Calculated properties

At the HISS level, Cu2MgGeS2Te2 (Fmm2) shows a V/N of 23.5 Å3/atom.

At the WC level, Mg$_2$Si (Fm$\bar{3}$m, no. 225) (+1.2% uniaxial strain along [001]) shows a strain-induced change in total energy of 1.029 meV per atom and an applied uniaxial stress (σ > 0 for tension) of 1.310 GPa.

At the MS-PBEl level, PtNiAl$_2$ (I$\bar{4}$m2, no. 119) shows a V/N of 13.2 Å3/atom.

According to PET-OMat-S (machine-learned potential), Cu$_5$NiSn$_2$ (I4/mmm, no. 139) has a Voigt–Reuss–Hill shear modulus of 32.45 GPa, a Young's modulus (Voigt–Reuss–Hill average) of 89.02 GPa, a maximum zone-centre vibrational frequency of the computational cell of 218.6 cm-1, a mixing enthalpy with respect to Pm$\bar{3}$m Ni$_3$Sn and Pm$\bar{3}$m Cu$_3$Sn of 0.485 meV per atom, a Poisson's ratio (Voigt–Reuss–Hill average) of 0.371 and a longitudinal wave velocity of the polycrystalline aggregate of 4.202 km s⁻¹.

According to hybrid DFT (HSE06), Hf2RhAu3 (P4mm) (remark: without LO-TO splitting) has a highest phonon wavenumber at q = 0 (without LO–TO splitting) of 171 cm-1.

At the hybrid DFT (HSE06) level, Mn$_2$FeSi (F$\bar{4}$3m, no. 216) (remark: not the ground state; doubtful) shows a ΔE$_f$ of 0.14 eV atom⁻¹.

According to DFT (PBEsol), BaAgZnIn (R3m, no. 160) has a ΔE$_f$ of -0.24 eV atom⁻¹.

At the DFT (PBEsol) level, L12 PdCu3 (Pm-3m) (remark: doubtful) shows an average v$_F$ of 6.159 10⁵ m/s.

At the r2SCAN-L level, Hf$_2$TaV$_3$N$_6$ (R32, no. 155) shows a density of states within about 0.4 eV of the Fermi energy of 0.443 states/eV per atom.

At the HSEsol+SOC level, PtNiSi (P4/nmm, no. 129) shows a density of states within about 0.4 eV of the Fermi energy of 0.087 states/eV per atom.

At the hybrid DFT (HSE06) level, Ti$_6$Au$_4$InPb (I4/mmm, no. 139) (remark: doubtful: the cells may be in different spin or electronic states, so their differences needn't come from the stated change) shows a V/N of 17.6 Å3/atom.

According to optB88-vdW, SrLiAs (P$\bar{6}$m2, no. 187) has a m$_e$* of 0.74 mₑ.

According to DFT (r2SCAN), B2AsP (Cm) has a V/N of 12.6 Å3/atom.

At the hybrid DFT (HSE06) level, CTi$_2$ (P$\bar{3}$m1, no. 164) shows a density of states within about 0.4 eV of the Fermi energy of 0.511 states/eV per atom.

According to hybrid DFT (HSE06), Sn$_5$PbSiO$_8$ (Imm2, no. 44) (remark: doubtful: it includes the strain energy of another functional's geometry) has a mixing enthalpy with respect to F$\bar{4}$3m Sn$_6$SiO$_8$ and F$\bar{4}$3m Pb$_6$SiO$_8$ of -9.183 meV per atom.

According to r2SCAN+D3(BJ), Sr$_2$CuAgF$_8$ (Fmmm, no. 69) has a largest local magnetic moment (spin contribution) of 0.776 μB.

According to DFT (r2SCAN), GaAl$_3$N$_4$ (C2/m, no. 12) (at 12 GPa) has a V/N of 8.2 Å3/atom.

At the hybrid DFT (HSE06) level, Ag$_4$Zn$_2$InGa (Cmmm, no. 65) shows a bulk modulus K of 78 GPa.

According to DFT (PBEsol), isoferroplatinum (FePt$_3$) (+3% uniaxial strain along [110], other dimensions held) (remark: not the ground state) has a lowest Γ-point phonon frequency excluding acoustic modes (imaginary reported as negative) of 90.57 cm-1.

According to SOGGA, Ba2CuAgN (P4/mmm) (remark: without LO-TO splitting) has a highest phonon wavenumber at q = 0 (without LO–TO splitting) of 663 cm-1.

At the DFT (r2SCAN) level, AlLa (Pm$\bar{3}$m, no. 221) (on the lattice of MgLa) shows a computed VBM–CBM gap of 0.00 eV. Experiment gives unstrained AlLa (Cmcm) a band gap of 0 eV (a metal, no gap).

At the PET-OMat-S (machine-learned potential) level, CaAlLaGa (F$\bar{4}$3m, no. 216) shows a V/N of 26.3 Å3/atom.

At the hybrid DFT (HSE06) level, akimotoite (MgSiO$_3$) (R$\bar{3}$, no. 148) (+1.5% uniaxial strain along [1-100]) shows a computed VBM–CBM gap of 7.98 eV. In experiments on unstrained MgSiO3 (enstatite, Pbca), the band gap is 8.8 eV (300 K, normal-incidence specular reflectance).

According to hybrid DFT (HSE06), AlHf$_4$N$_4$ (I4/m, no. 87) (at 4 GPa) has a V/N of 12.0 Å3/atom.

At the hybrid DFT (HSE06) level, K$_2$NaInI$_4$ (P2/m, no. 10) (-0.75% uniaxial strain along [010]) shows a computed E$_g$^dir of 3.593 eV.

At the PBEsol+D3(BJ) level, BaZnO$_2$ (P3$_1$21, no. 152) shows a computed VBM–CBM gap of 2.51 eV.

At the DFT (LDA) level, BaSrIrNiO6 (F-43m) (remark: doubtful: the cell isn't fully relaxed) shows a largest local magnetic moment (spin contribution) of 0.000 μB and a mixing enthalpy with respect to Fm$\bar{3}$m Ba$_2$IrNiO$_6$ and Fm$\bar{3}$m Sr$_2$IrNiO$_6$ of 23.99 meV per atom.

At the PET-MAD-S 1.6 (machine-learned potential) level, Sr3CaBr8 (I4/mmm) shows a V/N of 32.8 Å3/atom.

According to HSE12, Ba$_2$RuAlO$_6$ (Fm$\bar{3}$m, no. 225) (+1.5% shear strain between [110] and [001]) (remark: not the ground state) has a computed VBM–CBM gap of 2.48 eV.

At the HISS level, MnFe2Co3 (P4/mmm) shows a single-crystal elastic constant C13 of 75.00 GPa, a single-crystal elastic constant C33 of 246.6 GPa, a single-crystal elastic constant C44 of 155.1 GPa, a largest local magnetic moment (spin contribution) of 3.868 μB, a Poisson's ratio (Voigt–Reuss–Hill average) of 0.153 and a longitudinal wave velocity of the polycrystalline aggregate of 6.228 km s⁻¹.

According to hybrid DFT (HSE06), wurtzite MnO (P63mc) (remark: not the ground state) has a V/N of 13.7 Å3/atom. When it is measured, the volume is 13.26 Å³/atom (diffraction).

According to DFT (PBEsol), Al4PAsSb2 (R3m) (remark: doubtful) has a m$_e$* of 0.17 mₑ.